crystal; symmetry; system; theory; remark; result; measured
CoNi2B; No. 63; (1 1 0) surface plane, 12.9 Å film; MACE-MPA-0 (machine-learned potential); -; specific surface energy 2.7 J m-2; -
YAgS2; C2; (100) surface, 13.3 Å film; DFT-LDA; -; computed lowest direct band-gap energy E_dir 1.614 eV; -
V9Ir; No. 12; -; MACE-MPA-0 (machine-learned potential); -; frequency of the lowest Γ-point optical mode (negative values denote imaginary frequencies) 125.3 1/cm; -
Ca3WO6; R-3; -; HISS; -; "computed largest energy gap near the Fermi level 5.625 eV; computed HOMO-LUMO energy gap ΔEHL 5.625 eV"; Ca3WO6 (P21/c): band gap = 3.6 eV (powder, diffuse reflectance)
L21 NbRu2Al; -; lithium replacing niobium (Li_Nb), 12.5% Li; r²SCAN; -; "a-axis length 6.129 Å; average distance from the dopant site to its 8 nearest neighbors 2.661 Å; change in average atomic volume -1.221 %"; -
Zr4NbPd3; No. 123; (1 1 0) surface plane, 12.0 Å film; GGA-PBEsol; -; specific surface energy 1.8 J m-2; -
Nb6WPt; No. 139; -; GGA-PBEsol; without LO-TO splitting; highest-frequency Γ mode without LO–TO splitting 245 1/cm; -
Mg3HfZr12; No. 123; calcium replacing magnesium (Ca_Mg) (site 1 of 2), 1 in 6; r²SCAN; -; "a-axis length 4.527 Å; c-axis length 17.99 Å; average distance from the dopant site to its 12 nearest neighbors 3.246 Å; change in average atomic volume 1.511 %"; -
TiTe2; No. 186; 2D sheet, 2 layers; r²SCAN+D3(BJ); -; average DOS within approximately ±0.2 eV of the Fermi level 0.414 states/eV per atom; -
Ti3ZnAl; No. 63; (0 0 1) surface plane, 7.8 Å film; GGA-PBEsol; -; electron work function 3.9 eV; -
Al4CO4; No. 36; phosphorus replacing oxygen (P_O) (site 2 of 3), 1 in 16; r²SCAN+D3(BJ)-ATM; doubtful; "total spin moment ms of the cell 0.500 μB; highest spin magnetic moment among all atomic sites 0.178 μB"; -
MgYAu2; No. 194; (10-10) surface plane, 12.0 Å film; GGA-PBEsol; -; specific surface energy 1.5 J m-2; -
orthorhombic LaTiO3; Pnma; F substituting for O (5-fold site), 8.33% F; DFT-LDA; -; average DOS within approximately ±0.4 eV of the Fermi level 0.521 states/eV per atom; -
RuNi3Al4; No. 65; platinum replacing ruthenium (Pt_Ru), 1 in 4; GGA-PBEsol; -; average DOS within approximately ±0.4 eV of the Fermi level 0.465 states/eV per atom; -
LaBr3; -; (0001) slab, about 11 Å thick, with I for the outermost Br; GGA-PBEsol; -; IP 6.1 eV; -
beta-NaS; -; -; DFT-LDA; -; electron band mass 0.48 m_e; -
Ca2HfIr3; No. 194; (10-10) surface plane, 4.9 Å film; HSE; -; computed band gap 0.0 eV; -
ordered HfSe1.2Te0.8; No. 8; 2D sheet, 2 layers; HSE12s; doubtful: this k-mesh is coarse for a metal; electron affinity 4.9 eV; -
Mn3PtNi4; No. 65; zinc replacing platinum (Zn_Pt), 1 in 4; GGA-PBEsol; -; "average DOS within approximately ±0.4 eV of the Fermi level 0.912 states/eV per atom; degree of spin polarisation around EF 28.93 %; total spin moment ms of the cell 49.94 μB; highest spin magnetic moment among all atomic sites 3.386 μB"; -
Zr6MnIn2; P-62m; neutral Zr interstitial, 27-atom cell, from the pure elements; r²SCAN; -; E_form 3.1 eV; -
CuAl5; No. 164; gold replacing copper (Au_Cu), 1 in 4; GGA-PBEsol; -; average DOS within approximately ±0.4 eV of the Fermi level 0.403 states/eV per atom; -
In3AlSbP2As; Ima2; -; r²SCAN; -; average volume per atom 27 Å³ per atom; -
Sc2CuS; No. 63; (1 1 0) surface plane, 10.5 Å film; HSE; -; electron work function 3.0 eV; -
ordered Cs0.5Rb0.5Te0.5Se0.5; No. 156; neutral native tellurium interstitial (Te_i), 36-atom cell, from the pure elements; PET-MAD-S 1.6 (machine-learned potential); doubtful; E_form 0.7 eV; -
Ba2Mg2ScBi4; No. 12; -; HSE; -; computed band gap 0.0 eV; -
Zr2Ta2NbFe; C2/m; -; r²SCAN; -; average volume per atom 19 Å³ per atom; -
SrScIn; No. 129; (1 0 0) surface plane, 9.8 Å film; DFT-LDA; doubtful: the gap is so narrow that the bands may be crossed or inverted; computed lowest direct band-gap energy E_dir 0.051 eV; -
Cu11Ga3; Pm; neutral Ga vacancy (site 2 of 2), 28-atom cell; r²SCAN; -; average DOS within approximately ±0.4 eV of the Fermi level 0.290 states/eV per atom; -
HfRhPtAl; No. 119; gallium replacing aluminum (Ga_Al), 1 in 8; OFR2; -; ΔE_sub 0.4 eV; -
Hf2Ti2C3N; R-3m; -; HISS; -; computed band gap 0.0 eV; -
PdNiF6; No. 148; copper replacing nickel (Cu_Ni), 1 in 4; r²SCAN+rVV10; -; "total spin moment ms of the cell 7 μB; highest spin magnetic moment among all atomic sites 1.704 μB"; -
wurtzite ZnO; P63mc; -; SCAN; -; median optical transition energy E_med 7.878 eV; -